Calculated properties

HSE06@PBE gives a (110) film of InSb (about 12 Å thick, with P for the outermost Sb) a calculated lowest direct bandgap of 0.552 eV.
LDA predicts that a (11-20)-oriented ZnHgSe2 surface (space group P3m1) (8.5 Å thick) has a calculated lowest direct bandgap of 1.084 eV.
HSE06@PBE predicts that a (11-20)-oriented B2AsSb surface (space group R3m) (8.9 Å thick) has a calculated lowest direct bandgap of 1.237 eV.
PBE predicts that a (11-20)-oriented In5P3AsSb surface (space group R3m) (4.3 Å thick) has a calculated lowest direct bandgap of 1.701 eV.
PBEsol+D3(BJ) predicts that a (11-20)-oriented ZnCdSSe surface (space group R3m) (8.1 Å thick) has a calculated lowest direct bandgap of 1.748 eV. Measurements on Cd0.5Zn0.5S0.5Se0.5 (wurtzite, P63mc) find a band gap of 2.43 eV (film, 300 K, optical transmission).
PBE+D3 predicts that the (11-20) surface of Al2PAs (space group R3m) (11.9 Å film) has a calculated lowest direct bandgap of 1.532 eV.
LDA gives a (10-10)-oriented AlGaCu2O4 surface (space group P-3m1) (10.1 Å thick) a calculated lowest direct bandgap of 1.444 eV.
HSE06@PBE gives the (11-20) surface of MgBe3O4 (space group P3m1) (4.3 Å film) a calculated lowest direct bandgap of 5.345 eV.